Computed values

GLLB-SC predicts that wurtzite AlP [P63mc] (-1.6% biaxial strain in the (0001) plane) has a theoretical E$_g$ of 3.31 eV. Experiment gives unstrained AlP (F-43m) a band gap of 2.45 eV (300 K, indirect absorption edge).
r2SCAN predicts that TaNa$_3$SSe$_3$ [R3m, rhombohedral] has a maximum zone-centre vibrational frequency of the computational cell of 423.5 cm-1.
r2SCAN predicts that In$_3$NiLa$_4$ [Pmm2, orthorhombic] (remark: without LO-TO splitting) has a highest Γ-point phonon frequency of 156 cm-1.
MACE-MPA-0 (machine-learned potential) predicts that BaZn3O4 [Cmmm] has a volume of 16.6 A^3/atom.
r2SCAN-L predicts that VTi$_3$C$_2$N$_2$ [Cmmm, orthorhombic] has a mean density of states in a window of roughly ±0.2 eV centred on E$_F$ of 0.468 states/eV per atom.
optB86b-vdW gives Rb2ZnGeS4 [I-42m] a formation energy per atom of -1.01 eV atom⁻¹.
PBEsol predicts that AgZn$_2$BaGe [I4mm, tetragonal] has a volume of 21.5 A^3/atom.
HSE06 predicts that GaAlSc$_6$Si$_4$ [C2/m, monoclinic] ((001) plane strained biaxially by -1.6%) has a volume of 18.1 A^3/atom.
r2SCAN gives Zn$_6$S$_2$Te$_3$Se [Cm, monoclinic] a polycrystalline transverse sound velocity of 2.326 km/s and a Debye characteristic temperature from elastic data of 266.2 K.
HSEsol+SOC predicts that HfNiSi [I4/mmm] has a theoretical E$_g$ of 0.00 eV.
r2SCAN predicts that ordered Mg$_{0.25}$Zn$_{0.75}$Te [P3m1, trigonal] has a volume of 29.8 A^3/atom.
r2SCAN+SOC gives hcp In [P6$_3$/mmc, hexagonal] a mean density of states in a window of roughly ±0.2 eV centred on E$_F$ of 0.465 states/eV per atom.
r2SCAN+SOC predicts that Mo$_2$Ta$_3$Nb$_4$ [P$\bar{3}$m1, trigonal] has a volume of 17.4 A^3/atom.
r2SCAN gives Pt2Pb3Se2Te3 [R3m] (remark: without LO-TO splitting) a highest Γ-point phonon frequency of 151 cm-1.
HSE06 predicts that In$_2$CaO$_4$ [Fd$\bar{3}$m, cubic] ((001) plane strained biaxially by -3.6%) has a density of 5.718 g/cm^3, an average nearest-neighbor distance ⟨d$_{NN}$⟩ of 2.170 angstrom, a minimum first-shell coordination distance d$_{min}$ of Ca of 2.217 angstrom, a maximum distance from Ca to its first-shell neighbors of 2.217 angstrom and an ε$_{zz}$ (z normal to the (001) plane) of 4.791 %.
HSE06 gives Ti$_2$Y [R$\bar{3}$m, rhombohedral] (fixed YSc$_2$ cell) a theoretical E$_g$ of 0.00 eV.
PET-OMAD-S (machine-learned potential) predicts that CuNa$_2$PS$_4$ [I$\bar{4}$, tetragonal] (remark: without LO-TO splitting) has a highest Γ-point phonon frequency of 506 cm-1.
HSE06 predicts that CaCdZn2S4 [Amm2] has a theoretical E$_g$ of 2.63 eV.
PBEsol gives HfAuCuIn [F-43m] a Debye characteristic temperature from elastic data of 213.3 K.
LDA predicts that PbSnGa$_2$Se$_2$ [R3m, rhombohedral] (remark: doubtful: it includes the strain energy of another functional's geometry) has a formation energy per atom of -0.19 eV atom⁻¹.
PBEsol predicts that LaSeF [R$\bar{3}$m, rhombohedral] has a lowest optical phonon frequency at Γ (imaginary shown as negative) of 24.90 cm-1, a one-third of the trace of the high-frequency dielectric tensor of 5.424, an average κ$_L$ at 300 K of 3.408 W/m-K, an in-plane (⊥ c) lattice thermal conductivity at 300 K of 3.677 W/m-K, a phonon thermal conductivity along the c-axis at 300 K of 2.870 W/m-K and a direction-averaged lattice contribution to the thermal conductivity at 300 K with every element isotopically pure of 3.427 W/m-K.
PET-OMAD-S+D3(BJ) (machine-learned potential) gives AlRhTiMg [F$\bar{4}$3m, cubic] a G$_{VRH}$ of 62.00 GPa, a Young's modulus (Voigt–Reuss–Hill average) of 162.3 GPa, a C11 of 182.1 GPa, a C12 of 121.5 GPa, a C44 of 99.74 GPa and a Poisson's ratio from the Hill-averaged bulk and shear moduli of 0.309.
r2SCAN+D4 predicts that BiCdO$_2$Cl [P2$_1$/m, monoclinic] has a formation energy per atom of -1.42 eV atom⁻¹.
SCAN+rVV10 gives NiPdO2 [I4122] a mean density of states in a window of roughly ±0.4 eV centred on E$_F$ of 0.329 states/eV per atom.
GLLB-SC gives Te$_2$Se [P6$_3$mc, hexagonal] (pressurized to 3 GPa) a theoretical lowest direct bandgap of 0.710 eV.
r2SCAN predicts that GaCuPdRu [Pmmm, orthorhombic] has a total EPC strength λ of 0.310 and a 300 K electron mean free path of 7.629 nm.
PBEsol predicts that AlAg$_3$Sr$_2$ [Cm, monoclinic] (fixed Sr$_2$Zn$_3$Al cell) has an average nearest-neighbor distance ⟨d$_{NN}$⟩ of 2.822 angstrom and an average first-shell bond length around the Ag site of 3.046 angstrom.
rVV10 gives MgO$_4$ [P2/m, monoclinic] a density of 2.433 g/cm^3, an average nearest-neighbor distance ⟨d$_{NN}$⟩ of 1.547 angstrom, a lattice parameter a of 2.813 angstrom, a cell length b of 2.809 angstrom, a c of 7.628 angstrom and a lattice parameter β (conventional cell) of 90.29 degrees.
r2SCAN gives Ga$_2$Au [Ibam, orthorhombic] a volume of 17.9 A^3/atom. In experiments on Ga2Au (Fm-3m), the volume is 18.57 Å³/atom (diffraction).
r2SCAN predicts that Ti2PtCuIn2 [P-6m2] has an intrinsic resistivity at 300 K of 43.8 uOhm cm.
PBEsol predicts that BiRuV [F$\bar{4}$3m, cubic] has a volume of 18.9 A^3/atom.
MACE-MPA-0 (machine-learned potential) gives Ga3AlP2As2 [Cm] a maximum zone-centre vibrational frequency of the computational cell of 406.6 cm-1.